DFT results

| Formula | Symmetry | System | Theory | Result | observed |
|---|---|---|---|---|---|
| Gd₂Ge₂O₇ | C2/m | - | DFT-PBEsol | a-axis lattice constant 7.074 Å; lattice parameter b 9.222 Å; lattice parameter c 4.971 Å; mass density 5.985 g/cm3; average nearest-neighbour interatomic distance 1.850 Å; β angle of the conventional unit cell 101.9 degrees | Gd2Ge2O7 (phase not stated): density 6.7 g/cm³ |
| CuZnAs | P6₃mc | - | DFT-r2SCAN | a-axis lattice constant 4.145 Å; lattice parameter c 7.151 Å; mass density 6.364 g/cm3; average nearest-neighbour interatomic distance 2.417 Å; minimum nearest-neighbour distance 2.411 Å | - |
| Pb₆S₂Se₃Te | C2/m | phosphorus substituting for sulfur, 12.5% P | DFT-r2SCAN | a-axis lattice constant 18.97 Å; lattice parameter b 4.362 Å; lattice parameter c 8.738 Å; average nearest-neighbor distance at the 6-coordinate dopant site 2.931 Å; atomic volume change ΔΩ/Ω_0 -0.471 % | - |
| ZrTi₂Fe₃ | P4/mmm | copper substituting for iron (next to 6 Fe, 4 Ti and 4 Zr), 1 in 12 | DFT-r2SCAN | a-axis lattice constant 3.006 Å; lattice parameter c 9.154 Å; average nearest-neighbor distance at the 14-coordinate dopant site 2.833 Å; atomic volume change ΔΩ/Ω_0 0.820 % | - |
| TaTi₅O₁₂ | C2/m | - | DFT-r2SCAN | a-axis lattice constant 8.842 Å; lattice parameter b 6.577 Å; lattice parameter c 7.186 Å | - |
| Ru₂Ni₅Ge₂Si₂ | P3m1 | aluminum substituting for nickel (next to 1 Ge, 3 Ni, 6 Ru and 4 Si), 1 in 15 | DFT-r2SCAN | a-axis lattice constant 3.952 Å; lattice parameter c 10.18 Å; average nearest-neighbor distance at the 14-coordinate dopant site 2.671 Å; atomic volume change ΔΩ/Ω_0 1.197 % | - |
| Ti3MnFe2 | P4/mmm | Pt substituting for Fe, 25% Pt | DFT-PBEsol | a-axis lattice constant 2.956 Å; lattice parameter c 8.922 Å; average nearest-neighbor distance at the 8-coordinate dopant site 2.627 Å; atomic volume change ΔΩ/Ω_0 3.952 % | - |
| MnFeCoNi | I-4m2 | - | DFT-PBEsol | a-axis lattice constant 3.461 Å; lattice parameter c 6.919 Å | - |
| AgAlSe₂ | P-4m2 | gallium substituting for aluminum, 1 in 8 | DFT-r2SCAN | a-axis lattice constant 3.942 Å; lattice parameter c 6.341 Å; average nearest-neighbor distance at the 4-coordinate dopant site 2.437 Å; atomic volume change ΔΩ/Ω_0 0.158 % | - |
| Ca2CoTeO6 | P21/c | - | DFT-HSE06 | a-axis lattice constant 5.448 Å; lattice parameter b 5.607 Å; lattice parameter c 9.417 Å; mass density 5.117 g/cm3; average nearest-neighbour interatomic distance 2.019 Å; β angle of the conventional unit cell 125.1 degrees | a = 5.457 Å (295 K, X-ray and neutron powder diffraction, on the paper's own axes) |
| chi-WCo₃ | - | aluminum substituting for cobalt, 1 in 18 | DFT-r2SCAN | a-axis lattice constant 5.081 Å; lattice parameter c 4.130 Å; average nearest-neighbor distance at the 12-coordinate dopant site 2.566 Å; atomic volume change ΔΩ/Ω_0 1.218 % | - |
| B1 YN | - | strontium substituting for yttrium, 3.7% Sr | DFT-r2SCAN | a-axis lattice constant 4.910 Å; average nearest-neighbor distance at the 6-coordinate dopant site 2.575 Å; atomic volume change ΔΩ/Ω_0 0.840 % | - |
| ReFeP | - | (010)-oriented film, about 8 Å thick | DFT-PBEsol | a-axis lattice constant 5.695 Å; lattice parameter b 6.514 Å; average nearest-neighbour interatomic distance 2.236 Å; separation of the outermost nuclei along the surface normal 5.782 Å | - |
| chalcopyrite MgSiAs₂ | - | chlorine substituting for arsenic, 3.12% Cl | DFT-HSE06 | a-axis lattice constant 5.927 Å; lattice parameter c 10.77 Å | - |
| CuInGe₂O₆ | R3 | - | DFT-r2SCAN | a-axis lattice constant 5.159 Å; lattice parameter c 13.18 Å | - |
| Pt2Si | P-62m | Cr substituting for Si (site 1 of 2), 11.1% Cr | DFT-PBEsol | a-axis lattice constant 6.592 Å; lattice parameter c 3.459 Å; average nearest-neighbor distance at the 9-coordinate dopant site 2.566 Å; atomic volume change ΔΩ/Ω_0 0.702 % | - |
| tetragonal PbTiO₃ | - | zirconium substituting for lead, 1 in 8 | DFT-r2SCAN | a-axis lattice constant 3.823 Å; lattice parameter c 4.503 Å; average nearest-neighbor distance at the 8-coordinate dopant site 2.271 Å; atomic volume change ΔΩ/Ω_0 -0.668 % | - |
| YNbNi₂Sn₂ | R3m | - | DFT-r2SCAN | a-axis lattice constant 4.322 Å; lattice parameter c 21.67 Å | - |
| inverse perovskite Sr₃SnO | - | - | DFT-r2SCAN | a-axis lattice constant 5.147 Å | a = 5.12 Å (perovskite type, X-ray diffraction) |
| GeSi8C | Cm | - | DFT-PBEsol | a-axis lattice constant 6.431 Å; lattice parameter b 3.717 Å; lattice parameter c 15.45 Å; mass density 2.808 g/cm3; average nearest-neighbour interatomic distance 2.221 Å; average distance between Ge and its 4 nearest neighbours 2.341 Å | - |
| MgLa₃Al | - | (001)-oriented film, about 11 Å thick ({110} on the underlying tetragonal axes) | DFT-PBEsol | a-axis lattice constant 5.447 Å; lattice parameter b 19.55 Å; average nearest-neighbour interatomic distance 3.219 Å; separation of the outermost nuclei along the surface normal 8.834 Å | - |
| MgTi2O5 | C2/c | Bi substituting for Ti, 1 in 12 | DFT-HSE06 | a-axis lattice constant 10.09 Å; lattice parameter b 5.155 Å; lattice parameter c 7.038 Å; average nearest-neighbor distance at the 5-coordinate dopant site 2.152 Å; atomic volume change ΔΩ/Ω_0 2.565 % | - |
| CdHg₂STe₂ | Cmc2₁ | - | DFT-HSE06 | a-axis lattice constant 13.43 Å; lattice parameter b 7.742 Å; lattice parameter c 7.339 Å; mass density 6.970 g/cm3; average nearest-neighbour interatomic distance 2.659 Å; minimum nearest-neighbour distance 2.563 Å | - |
| Pt4Ni | C2/m | - | DFT-PBEsol | a-axis lattice constant 4.734 Å; lattice parameter b 2.728 Å; lattice parameter c 11.15 Å; mass density 19.54 g/cm3; average nearest-neighbour interatomic distance 2.632 Å; average distance between Pt and its 12 nearest neighbours 2.741 Å | - |
| orthorhombic LaTiO3 | Pnma | Cl substituting for O (4-fold site), 1 in 24 | DFT-r2SCAN | a-axis lattice constant 5.603 Å; lattice parameter b 8.084 Å; lattice parameter c 5.587 Å; average nearest-neighbor distance at the 2-coordinate dopant site 2.321 Å; atomic volume change ΔΩ/Ω_0 3.007 % | - |
| V₆GaN | R-3 | - | DFT-r2SCAN | a-axis lattice constant 7.250 Å; lattice parameter c 6.635 Å; mass density 6.423 g/cm3; average nearest-neighbour interatomic distance 2.059 Å; average distance between Ga and its 12 nearest neighbours 2.681 Å | - |
| FrRbMnF₅ | Pmmm | cobalt substituting for manganese, 1 in 4 | DFT-HSE06 | a-axis lattice constant 4.180 Å; lattice parameter b 6.110 Å; lattice parameter c 6.730 Å; average nearest-neighbor distance at the 4-coordinate dopant site 1.895 Å; atomic volume change ΔΩ/Ω_0 -0.230 % | - |
| BaSnRhGe₂ | Fmm2 | - | DFT-r2SCAN | a-axis lattice constant 6.602 Å; lattice parameter b 6.616 Å; lattice parameter c 10.54 Å; mass density 7.277 g/cm3; average nearest-neighbour interatomic distance 2.730 Å; average distance between Sn and its 5 nearest neighbours 2.837 Å | - |
| Ta₅Sb₄ | I4/m | - | DFT-r2SCAN | a-axis lattice constant 10.31 Å; lattice parameter c 3.567 Å; mass density 12.19 g/cm3; average nearest-neighbour interatomic distance 2.808 Å; minimum nearest-neighbour distance 2.792 Å | a = 10.248, c = 3.546 Å (Ti5Te4 type) |
| Ag₂Cu₃ | P4/mmm | - | DFT-r2SCAN | a-axis lattice constant 2.826 Å; lattice parameter c 17.29 Å; mass density 9.772 g/cm3; average nearest-neighbour interatomic distance 2.581 Å; minimum nearest-neighbour distance 2.466 Å | - |
| Mo3Se4 | R-3 | B substituting for Se (3-fold site), 1 in 16 | DFT-r2SCAN | a-axis lattice constant 9.754 Å; lattice parameter c 11.34 Å; average nearest-neighbor distance at the 3-coordinate dopant site 2.060 Å; atomic volume change ΔΩ/Ω_0 -0.480 % | - |
| NbMo11Al4 | Amm2 | Ga substituting for Al (next to 11 Mo and 1 Nb), 1 in 8 | DFT-r2SCAN | a-axis lattice constant 4.965 Å; lattice parameter b 9.924 Å; lattice parameter c 9.923 Å; average nearest-neighbor distance at the 12-coordinate dopant site 2.775 Å; atomic volume change ΔΩ/Ω_0 -0.094 % | - |